In the lab, unstrained Bi2Se2Te (R-3m) shows a volume of 29.43 Å³/atom (diffraction). We ran HSE06+D3 on skippenite (Bi2Se2Te) [R-3m] ((11-20) biaxial strain, ε = +3%) and found that its volume is 32 Å³/atom.
We ran GGA-PBEsol on Ir2Ta [Cmmm] (-4.5% strain along [100], no Poisson relaxation) and found that its density of states within about 0.2 eV of the Fermi level is 0.487 states/eV per atom, its energy relative to the unstrained cell is 52.09 meV/atom and its uniaxial stress, positive in tension is -25.42 GPa.